DFT results

SrNiGe3 (I4mm) was studied in DFT (PBEsol), where its lowest ω_opt(Γ) (< 0 if imaginary) equals 110.8 cm-1. Within r²SCAN0, BaCo2F6 (#162) (+0.8% uniaxial strain along [11-20]) is found to have a largest local magnetic moment (spin contribution) of 2.818 Bohr magnetons. Within DFT (PBEsol), Hf2Pt3 (#139) is found to have a volume per atom of 17.3 Å3/atom. Ti2ZrVGe2 (#115) (-1.5% biaxial strain in the (001) plane, other dimensions held) was studied in DFT (r2SCAN), where its calculated E_g equals 0.00 eV. PbSiGe4 (Cc) was studied in AM05 (remark: doubtful: it includes the strain energy of another functional's geometry), where its ΔH_mix relative to PbGe2 (Imm2) and SiGe2 (Imm2) equals 19.40 meV/atom. Ni3PdO4 (Fmmm) was studied in DFT (PBEsol), where its volume per atom equals 10.3 Å3/atom. Within DFT (PBEsol), Co5In (P-62m) is found to have a polycrystalline shear wave velocity of 2.729 km s⁻¹ and a Debye characteristic temperature from elastic data of 399.4 K. SnAsS3 (#148) was studied in mBEEF (remark: doubtful: it includes the strain energy of another functional's geometry), where its formation energy equals -0.14 eV atom⁻¹. Ni2CuSn (#139) was studied in DFT (PBEsol), where its volume per atom equals 12.8 Å3/atom. Measurements on Ni2CuSn (Fm-3m) find a volume of 13.05 Å³/atom (diffraction). Within MACE-MPA-0 (machine-learned potential), CrAuSe4 (#10) is found to have a volume per atom of 23.6 Å3/atom. zincblende SiGe (+1.2% uniaxial strain along [001]) was studied in DFT (r2SCAN), where its total energy per atom referenced to zero strain equals 1.174 meV/atom and its σ (uniaxial, tension positive) equals 1.483 GPa. Within SCAN+rVV10, Y3PdZn3Si2 (#189) (remark: doubtful: it includes the strain energy of another functional's geometry) is found to have a formation energy of -0.77 eV atom⁻¹.